At the PBEsol level, Pt5PbP (space group P4/mmm) shows a volume per atom of 16.2 Å^3/atom.
At the r2SCAN level, Ga3Al3N5P (space group Pmm2) shows a volume per atom of 12.2 Å^3/atom.
According to EAM (force field), Fe4PtPd (space group F-43m) has a volume per atom of 12.5 Å^3/atom.
According to HSE06, AuPd4In (space group Cmmm) (remark: doubtful: it relaxed to a cell whose proportions differ from the given one's by over 8%) has a volume per atom of 16.2 Å^3/atom.
According to PET-MAD-S 1.6 (machine-learned potential), Ga4AlP2As3 (space group Imm2) (biaxially strained by -1.2% in the (010) plane) has a volume per atom of 21.4 Å^3/atom.
At the MACE-MPA-0 (machine-learned potential) level, MgLaZn2In (space group F222) (F222 ordering) shows a volume per atom of 22.9 Å^3/atom.
At the r2SCAN level, Mn2Fe3Pt2Ni (space group Pmm2) (under 6 GPa) (remark: not the ground state) shows a volume per atom of 13.1 Å^3/atom.
According to PBEsol, Sn3GeO8 (space group Pmmm) (+1% biaxial strain in the (010) plane) has a volume per atom of 11.7 Å^3/atom.
According to r2SCAN, URuGa5 (space group P4/mmm) has a volume per atom of 18.1 Å^3/atom.
According to rVV10, C7H7BrN2S (space group P-1) has a volume per atom of 11.6 Å^3/atom. In the lab, C7H7BrN2S (P-1) shows a volume of 11.90 Å³/atom (100 K, diffraction).
At the PBEsol level, Li2MgBr4 (space group Cmmm) (+1.6% uniaxial strain along [010]) shows a volume per atom of 23.1 Å^3/atom.
At the r2SCAN level, La2YBiO4Te2 (space group Amm2) (-3% uniaxial strain along [010]) shows a volume per atom of 20.8 Å^3/atom.